strontium gold germanide Sr$_4$Au$_5$Ge$_3$ (No. 8)
functional: r2SCAN
single-crystal elastic constant C11: 82.2 GPa
single-crystal elastic constant C12: 44.9 GPa
single-crystal elastic constant C13: 17.7 GPa
single-crystal elastic constant C22: 131 GPa
single-crystal elastic constant C23: 44.5 GPa
single-crystal elastic constant C33: 69.5 GPa

Ca-Pd-Cu compound CaPdCu$_4$ (No. 187)
functional: r2SCAN
remark: metallic, and in good metals electrons carry most of the heat
ratio of bulk modulus to shear modulus: 2.43
longitudinal wave velocity: 4.86 km/s
shear-wave speed c$_s$: 2.50 km/s
mean sound velocity v$_m$: 2.80 km/s
Debye temperature (Θ$_D$): 336 K
theoretical minimum κ$_L$: 0.89 W/mK

AgKO$_4$S (No. 173)
functional: r2SCAN with spin–orbit coupling
spin-splitting energy ΔE (VB): 3 meV
spin splitting of the conduction band: 0.00 meV

antiperovskite Fe3SnC (Pm-3m)
functional: r2SCAN
Fe spin moment magnitude (with SOC): 2.20 μ_B

Dy8Rh5C12 (C2/m)
functional: r2SCAN
E$_{form}$: -0.5 eV per atom

Sm-Co-Ga compound SmCoGa$_2$ (No. 65)
functional: r2SCAN
average Bader volume per Sm atom: 19.2 Å³
average Bader volume per Co atom: 15.8 Å³
average Bader volume per Ga atom: 19.6 Å³

zirconium vanadium phosphide ZrVP (No. 129)
functional: r2SCAN
average interband ε₂ between 800 and 2500 nm: 33

palladium fluoride PdF$_4$ (No. 64)
functional: r2SCAN+rVV10
volume: 12 A^3/atom
expt.: PdF4 (Fdd2): volume 12.57 Å³/atom (diffraction)